{"compound": "BeAg2GeS4", "space_group": "I-4", "system": "Se substituting for S, 12.5% Se", "method": "TPSSh", "theoretical max. energy gap near EF [eV]": 2.292, "theoretical energy of the lowest unoccupied state relative to the highest occupied state [eV]": 2.292}
{"compound": "MgZn2Te3", "space_group": "P21, #4", "system": "Au_Zn (site 1 of 2), 1-in-8 replacement", "method": "MGGAC", "theoretical max. energy gap near EF [eV]": 2.443, "theoretical energy of the lowest unoccupied state relative to the highest occupied state [eV]": 0.000}
{"compound": "FrPbCO3F", "space_group": "P-6m2, #187", "method": "DD-RSH-CAM", "theoretical max. energy gap near EF [eV]": 6.236, "theoretical energy of the lowest unoccupied state relative to the highest occupied state [eV]": 6.236}
{"compound": "In3GaAs4", "space_group": "Pmm2, #25", "system": "V_Ga (q = 0), 32-atom simulation cell", "method": "r2SCAN", "theoretical max. energy gap near EF [eV]": 0.355, "theoretical energy of the lowest unoccupied state relative to the highest occupied state [eV]": 0.000, "observed": "undoped In3GaAs4 (alloy, F-43m): band gap 0.57 eV (13 K, photoluminescence)"}